Formula  Symmetry  System  Theory  Remark  Result  measured
GaAlSb₂  Cm  -  PET-MAD-S 1.6 (machine-learned potential)  -  shear modulus (Hill average) 29.13 GPa; Young's modulus (Hill average) 73.29 GPa; Poisson's ratio (Hill average) 0.258; Vickers hardness (empirical estimate) 4.399 GPa; longitudinal speed of sound in a polycrystal 4.299 km/s; transverse speed of sound in a polycrystal 2.455 km/s  Al0.5Ga0.5Sb (alloy, F-43m): Knoop hardness 335 kgf/mm² (polycrystal)
AgScSe₂  I4₁/amd  -  MACE-MPA-0 (machine-learned potential)  -  lowest optical phonon at the zone centre (negative if imaginary) -32.14 cm⁻¹  -
Ca₅Ga₂As₆  Pbam  +2.4% biaxial strain in the (100) plane, other dimensions held  PBE0  -  computed band gap 1.45 eV  -
In₂Ga₂As₃Sb  R3m  -0.75% uniaxial strain along [0001]  SevenNet-l3i5 (machine-learned potential)  -  volume 28.2 Å³/atom  -
Zn2SSe  P63mc  -  optB88-vdW  -  energy of formation -0.83 eV/atom  -
GaTe  -  isolated sheet, +1% uniaxial strain in its plane, at right angles to a shortest lattice vector  PET-MAD-S 1.6+D3(BJ) (machine-learned potential)  without LO-TO splitting  top optical phonon 291 cm-1  -
SnO  Pmn2₁  +1.2% biaxial strain in the (010) plane  DFT-LDA  -  energy relative to the unstrained cell 1.355 meV/atom; mean in-plane stress, positive in tension 0.992 GPa  -
NbN  I41md  -  GGA-PBE  -  computed band gap 0.27 eV  NbN (Fm-3m): band gap 0 eV (a metal, no gap)
K₂AgBr₃  P3̄m1  -  DFT-LDA  -  elastic constant C13 25.20 GPa; elastic constant C33 36.19 GPa; elastic constant C44 19.29 GPa; Poisson's ratio (Hill average) 0.348; longitudinal speed of sound in a polycrystal 3.246 km/s; transverse speed of sound in a polycrystal 1.566 km/s  -
PdCo₂  I4/mcm  -  GGA-PBEsol  -  spin polarisation near the Fermi level -77.02 %; largest spin moment on one atom 1.861 μB  -
V₃PdCu₃Mg  P4mm  -1.2% biaxial strain in the (001) plane  GGA-PBEsol  -  strain normal to the (001) plane 1.543 %  -
CuNi₂O₄  Fd3̄m  -  PBE+U  -  lattice constant a 8.282 Å  -
AuLiSe  P4/mmm  -  PET-OMAD-S (machine-learned potential)  -  lowest optical phonon at the zone centre (negative if imaginary) -128.0 cm⁻¹  -
Na2CoS2O6  C2/m  -  PBE+U  -  volume 12.4 Å³/atom  Na2CoS2O6 (P212121): volume 13.35 Å³/atom (100 K, diffraction)
Pb₂Hg₂S₃Se  P3m1  -  GGA-PBEsol  -  volume 30.5 Å³/atom  -
HfZrO₄  Cmmm  -  GGA-PBE  doubtful: it includes the strain energy of another functional's geometry  energy of formation -3.42 eV/atom  -
beta-HGaO₂  -  -  MACE-MPA-0 (machine-learned potential)  -  volume 8.2 Å³/atom  HGaO2 (Pnma): volume 8.22 Å³/atom (293 K, diffraction)
MgZnO₂  P4/mmm  +3% uniaxial strain along [110]  rigid-ion Morse (force field)  -  energy relative to the unstrained cell 5.468 meV/atom; uniaxial stress, positive in tension 5.914 GPa  -
Co₃NiGe₄  R3  +0.8% biaxial strain in the (0001) plane  PET-OMAD-S (machine-learned potential)  -  volume 12.1 Å³/atom  -
BaSc₂NbO₆  R32  -  GGA-PBE  -  density 5.006 g/cm³; mean distance to the nearest neighbour 2.032 Å; lattice constant a 5.766 Å; lattice constant c 14.38 Å; mean distance from the Nb site to its 3 nearest neighbours 1.937 Å  -
CuAgBr2  P-4m2  -  GGA-PBEsol  -  volume 25.1 Å³/atom  -
rhombohedral Sb  R3̄m  +1.5% uniaxial strain along [11-20], other dimensions held  GGA-PBE  -  lowest optical phonon at the zone centre (negative if imaginary) 97.97 cm⁻¹  -
K₄ZnHgCl₈  Pm  -  vdW-DF-cx  -  mean electron mass 0.82 m_e  -
Mg₂Ga₂O₅  P2₁/m  -  GGA-PBE  -  density 4.014 g/cm³; mean distance to the nearest neighbour 1.888 Å; lattice constant a 7.227 Å; lattice constant b 3.192 Å; lattice constant c 9.840 Å; β of the conventional cell 102.3 °  -
MgCdNiO₃  Cmcm  -  GGA-PBEsol  -  volume 11.3 Å³/atom  -
CuVSSe  Pmm2  -  GGA-PBEsol  -  net moment 0.50 μB/atom  -
rutile (TiO₂)  -  -  GGA-PBEsol  -  computed smallest direct gap 1.831 eV  smallest direct gap 3.2 eV (rutile)
TiMoAl₆  P4/mmm  -  r²SCAN  -  density of states within about 0.2 eV of the Fermi level 0.250 states/eV per atom  -
Pd₃PtSe₄S₄  P1̄  +3% biaxial strain in the (001) plane, other dimensions held  GGA-PBEsol  -  mean distance to the nearest neighbour 2.313 Å; shortest distance from S to its first shell of neighbours 2.127 Å; longest distance from S to its first shell of neighbours 2.412 Å  -
Mo₂MnFe  P4/mmm  -  MACE-MPA-0 (machine-learned potential)  -  bulk modulus 193 GPa  -
HfZr2CN2  P3m1  -3% biaxial strain in the (11-20) plane  GGA-PBE  -  strain normal to the (11-20) plane 1.905 %  -
Co₄AlGe  P6̄m2  -  SevenNet-l3i5 (machine-learned potential)  -  energy of formation -0.23 eV/atom  -